{"compound": "BaGaAlS4", "space_group": "P4/nbm", "method": "r2SCAN+D4", "ΔHf [eV per atom]": -1.63}
{"compound": "BiNbO4", "space_group": "P2/c", "method": "SevenNet-0+D3(BJ) (machine-learned potential)", "remark": "without LO-TO splitting", "top zone-centre optical mode [1/cm]": 717, "measured": "BiNbO4 (Pnna): highest zone-centre phonon 894 cm⁻¹ (powder, Raman scattering at room temperature)"}